CaZnZr₂O₆ in No. 123 / rigid-ion Morse (force field) / volume 14.0 Å^3/atom
Si5CGe4 in R3m, -1% uniaxial strain along [0001] / DFT (r2SCAN) / volume 19.0 Å^3/atom
CuAc₄HgGe₂ in No. 166 / DFT (r2SCAN) / volume 29.8 Å^3/atom
PdAuSn₂ in No. 164 / BLYP / volume 24.0 Å^3/atom
D022 titanium trialuminide, -1.6% uniaxial strain along [110] / DFT-LDA / volume 15.0 Å^3/atom
GeSnSSe in Amm2, at 6 GPa / CHGNet 0.3.0 (machine-learned potential) / volume 20.9 Å^3/atom
S (sulfur) in No. 152 / DFT-LDA / volume 20.8 Å^3/atom; vs lab value: S (Fddd): volume 25.76 Å³/atom (298 K, diffraction)
ordered Hg₀.₅Zn₀.₅S₀.₇₅Se₀.₂₅ in No. 156 / DFT (PBEsol) / volume 23.0 Å^3/atom